First-principles data

| Formula | Space group | Case | Method | Remark | Result | measured |
|---|---|---|---|---|---|---|
| rhombohedral Gd6WO12 | #148 | - | r2SCAN+U | - | max. atomic moment 6.83 Bohr magnetons; saturation magnetization 0.00 T; energy gain of the FM state over the most stable alternative spin configuration -5 meV per magnetic atom | - |
| triclinic LiCuFe2S4 | #2 | - | r2SCAN meta-GGA | - | E_form -0.69 eV per atom | - |
| cubic NaTl2FeF6 | #225 | - | r2SCAN+U | - | calculated bandgap energy 3.34 eV | - |
| K2GeBr6 | P-3m1 | - | rev-vdW-DF2 | - | E_form -1.04 eV per atom | - |
| monoclinic Sb2C6AsF9 | #6 | - | r2SCAN+rVV10 | - | E_form -1.60 eV per atom | - |
| orthorhombic MgHgF4 | #65 | - | HSE06 hybrid DFT | - | calculated bandgap energy 4.12 eV | - |
| triclinic Fe7O8 | #2 | - | r2SCAN+U | - | magnetization M 0.40 μB per atom | - |
| Mg2HfTiO6 | R3 | - | HSE06 with spin-orbit coupling | - | offset of the lowest direct bandgap above the fundamental bandgap (HSE06 hybrid functional with spin–orbit interaction) 0.03 eV; Eg(HSE06) − Eg(HSE06+SOC) 0.03 eV | - |
| EuHg2Bi | Fm-3m | - | r2SCAN+rVV10 | - | magnetization M 1.77 μB per atom | - |
| rhombohedral Tl2PbHgF6 | #146 | - | r2SCAN+rVV10 | - | modulus of rigidity (G) 9 GPa; Young's modulus 26 GPa | - |
| C4S6 | P-1 | - | r2SCAN+D4 | - | ρ 2.08 g cm⁻³; energy relative to competing phases 272 meV/atom | - |
| tetragonal spinel lithium manganese oxide | - | - | r2SCAN+U | - | max. atomic moment 3.02 Bohr magnetons; saturation magnetization 0.00 T; Fermi-level spin polarization magnitude 0.0 %; energy gain of the FM state over the most stable alternative spin configuration -23 meV per magnetic atom | - |
| HgCd3Se2I4 | Pm | - | HSE06 hybrid DFT | - | atomic volume 42.4 Å³ per atom | - |
| monoclinic Mn7O8 | #12 | - | r2SCAN+U | - | E_form -1.95 eV per atom | - |
| Li2Se | Pnma | - | r2SCAN meta-GGA | - | E_form -1.38 eV per atom | Li2Se (Fm-3m): formation enthalpy -420 kJ/mol, or -1.45 eV/atom (298 K, thermochemical tables) |
| cubic Sr2FeOsO6 | #225 | - | r2SCAN meta-GGA | - | ρ 7.04 g cm⁻³; energy relative to competing phases -61 meV/atom; cohesive energy per atom 5.57 eV per atom | - |
| rhombohedral Li5ON | #166 | - | HSE06 hybrid DFT | - | calculated bandgap energy 2.69 eV | - |
| TiCo3B2 | P6/mmm | - | GGA-PBE | - | max. atomic moment 0.24 Bohr magnetons; saturation magnetization 0.00 T; Fermi-level spin polarization magnitude 0.0 %; energy gain of the FM state over the most stable alternative spin configuration -1 meV per magnetic atom | - |
| monoclinic Fe3O5 | #15 | - | r2SCAN+U | - | atomic volume 10.3 Å³ per atom | - |
| FeGa2 | I4/mmm | no spin | r2SCAN meta-GGA | - | E_form 0.18 eV per atom | - |
| monoclinic LiYTe2 | #11 | - | GGA-PBE | - | atomic volume 30.9 Å³ per atom | - |
| Ba2O(O2) | P4/mmm | - | derived from G₀W₀@HSE06 | - | ΔEg (G₀W₀ − HSE06) 1.09 eV | - |
| rhombohedral GdBiSe3 | #161 | - | r2SCAN+rVV10 | - | E_form -1.23 eV per atom | - |
| orthorhombic Ge2AsP3 | #62 | - | r2SCAN meta-GGA | - | magnetization M 0.00 μB per atom | - |
| Rb3Pd2H3 | I4/mmm | - | r2SCAN meta-GGA | - | magnetization M 0.00 μB per atom | - |
| hexagonal CsLuS2 | #194 | - | r2SCAN meta-GGA | - | atomic volume 27.8 Å³ per atom | - |
| Ba2EuI4Br2 | P-1 | - | GGA-PBE | - | magnetization M 0.78 μB per atom | - |
| tetragonal K2Ni2VS4 | #132 | - | r2SCAN meta-GGA | the magnetic order is undecided | magnetization M 0.11 μB per atom | - |
| hexagonal NaTiH4 | #174 | - | r2SCAN meta-GGA | - | ρ 2.55 g cm⁻³; energy relative to competing phases 73 meV/atom; cohesive energy per atom 2.81 eV per atom; DOS at EF 0.21 per eV per atom | - |
| monoclinic Co2FeO3F | #12 | - | r2SCAN+U+rVV10 | - | ρ 5.23 g cm⁻³ | - |
| LiH6AsO6 | P21 | - | r2SCAN+rVV10 | - | calculated bandgap energy 4.59 eV | - |
| monoclinic NaCaLa2Sb3 | #9 | - | r2SCAN+rVV10 | - | ρ 5.23 g cm⁻³; energy relative to competing phases 74 meV/atom; cohesive energy per atom 4.09 eV per atom | - |